{"formula": "F8MnTl2", "sg": "P-1", "xc": "r2SCAN+U", "volume [Å³ per atom]": 14.1}
{"formula": "LiGeS2", "sg": "P-1", "xc": "r2SCAN meta-GGA", "volume [Å³ per atom]": 21.1}
{"formula": "BaAs2", "sg": "P21/c", "xc": "r2SCAN+rVV10", "volume [Å³ per atom]": 29.9, "experimental value": "BaAs2 (Pc): volume 28.99 Å³/atom (diffraction)"}
{"formula": "CuOZr3", "sg": "Cmcm", "xc": "r2SCAN meta-GGA", "volume [Å³ per atom]": 16.4}